Formula; Space group; Case; lab value; Theory; Remark; Result
tetragonal WO3; P4/ncc; -; volume = 13.74 Å³/atom (diffraction); GGA-PBEsol; doubtful: the cell's symmetry or starting geometry may have kept it from a lower structure; cell volume per atom 13.9 A^3/atom
(001)-oriented NiPd₂ surface; Immm; 12.2 Å film; -; HSE; doubtful: the cells may be in different spin or electronic states, so their differences needn't come from the stated change; largest local magnetic moment (spin contribution) 1.522 μ_B